Calculated properties

| compound | symmetry | functional | remark | highest Γ-point phonon frequency [cm-1] | observed |
|---|---|---|---|---|---|
| orthorhombic PbTm2S4 | Pnma | HSE06 hybrid DFT | without LO-TO splitting | 337 | - |
| monoclinic Ca2YNbO6 | P2_1/c | r2SCANh | without LO-TO splitting | 783 | - |
| tetragonal Cu2BeGeS4 | I-4 | HSE06 hybrid DFT | without LO-TO splitting | 531 | - |
| monoclinic Ba2Cu(AsO4)2 | C2/m | r2SCAN meta-GGA | without LO-TO splitting | 884 | - |
| tetragonal CuIn3Sb2Te2 | P-4m2 | HSEsol | without LO-TO splitting | 192 | - |
| tetragonal Ca5Te4Se | I-4m2 | HSEsol | without LO-TO splitting | 233 | - |
| monoclinic indium niobate | P2/c | r2SCANh | without LO-TO splitting | 824 | highest zone-centre phonon 817 cm⁻¹ (powder, Raman spectroscopy) |
| BiGaTeO6 | P312 | r2SCAN meta-GGA | without LO-TO splitting | 705 | - |
| rhombohedral tristrontium aluminate | R-3 | HSE06 hybrid DFT | without LO-TO splitting | 908 | - |
| rhombohedral La4Ti3O12 | R-3 | r2SCAN meta-GGA | without LO-TO splitting | 755 | - |
| monoclinic Ba3Ge2Sb4 | P2_1/c | r2SCAN+rVV10 | without LO-TO splitting | 239 | - |
| orthorhombic calcium orthostannate | Pbam | r2SCANh | without LO-TO splitting | 638 | - |